According to r2SCAN, tetragonal MoPd$_5$Si$_4$ (No. 123) has a compression modulus of 187 GPa.
According to PET-OMat-S (machine-learned potential), tetragonal MnPt$_4$Ni$_4$ (No. 139) has a compression modulus of 182 GPa.
According to PET-OMAD-S (machine-learned potential), epsilon-CoSi has a compression modulus of 226 GPa. Experiment gives it a bulk modulus of 207 GPa.
According to r2SCAN+rVV10, WPt2Se3Te3 (Cm) (at 4 GPa) has a compression modulus of 75 GPa.